First-principles data

At the DFT-LDA level, Cd4 Cl1 I1 P6 (space group C2, #5) (under biaxial strain of +1.6% in the (010) plane, other dimensions fixed) shows a calculated energy band gap of 0.98 eV.

According to GGA-PBEsol, Ba1 O6 Sr1 Zr2 (space group Amm2, #38) (+2% biaxial strain parallel to (001)) has a calculated energy band gap of 2.99 eV.

According to PW91, Al (space group R-3c) has a calculated energy band gap of 0.00 eV. Measurements on Al (Fm-3m) find a band gap of 0 eV (a metal, no gap).

At the HSE06@PBE level, γ-Si3N4 (space group Fd-3m, #227) shows a calculated energy band gap of 4.75 eV. In the lab, Si3N4 (Fd-3m) shows a band gap of 4.8 eV (cubic spinel, powder, soft X-ray absorption and emission spectroscopy).